DFT results

r²SCAN+rVV10 run on trigonal In₂S₂Se in P3̄m1 (remark: doubtful: it includes the strain energy of another functional's geometry) finished: E_form = -0.50 eV per atom
LDA run on rhombohedral ScYTi₂O₆ in R32, external pressure of 4.5 GPa finished: DOS near EF (about ±0.2 eV) = 0.611 states/eV per atom, spin polarisation of the electronic states near the Fermi level = 27.31 %, highest spin magnetic moment among all atomic sites = 0.402 μB
PBEsol run on monoclinic InGa₃Al₂As₆ in Cm finished: hole conductivity effective mass (directional harmonic mean) = 0.125 m₀
PBE+D3(BJ) run on monoclinic ordered W₀.₅Mo₀.₅STe in Pm finished: DOS near EF (about ±0.4 eV) = 0.321 states/eV per atom
r²SCAN+SOC run on NbWS₄, 2D slab, biaxial in-plane strain ε = +2.4% finished: calculated band-gap energy = 0.00 eV
PBEsol run on rhombohedral Al₄Ga₃P₅As₂ in R3m finished: unit-cell parameter a = 3.905 Å, lattice constant c = 66.88 Å, crystal density = 3.508 g/cc, nearest-neighbor distance averaged over all atoms = 2.379 Å
r2SCAN run on tetragonal BaMn₂As₂ in I4/mmm finished: net magnetic moment μ = 0.00 μ_B/atom
r2SCAN run on LaScO3 in R-3c finished: calculated minimum vertical band gap = 4.631 eV [measured: LaScO3 (Pnma): band gap = 6.0 eV (onset of optical conductivity)]
LDA run on Cs2AgInCl6 double perovskite in Fm-3m, at 2 GPa finished: calculated minimum vertical band gap = 0.566 eV
PBE run on La2RuAlO6 in I4/m, +1.2% uniaxial strain along [001] finished: cell volume per atom = 11.9 Å^3/atom
PBEsol run on ordered Sn₀.₅Ge₀.₅Te, 2D slab, biaxial in-plane strain ε = +2% (remark: doubtful) finished: valence band maximum below the vacuum level = 4.23 eV
HSEsol run on orthorhombic ordered Ta₀.₅Nb₀.₅P in Imm2, +1.6% biaxial strain parallel to (001) finished: calculated band-gap energy = 0.00 eV
rSCAN run on Ti3MoS2Se6 in P3m1, on the lattice of W3MoS2Se6 finished: DOS near EF (about ±0.4 eV) = 0.275 states/eV per atom
PW91 run on Cu2WS2Se2, sheet, +0.8% biaxial strain in its plane (remark: doubtful) finished: conduction band minimum below the vacuum level = 4.07 eV
PBE run on orthorhombic Rb₂NaFeSi₂ in Ibam finished: cell volume per atom = 35.2 Å^3/atom
PBE+D3(BJ)-ATM+SOC run on GeSSe, sheet, +1% biaxial strain in its plane (remark: doubtful) finished: valence band maximum below the vacuum level = 5.98 eV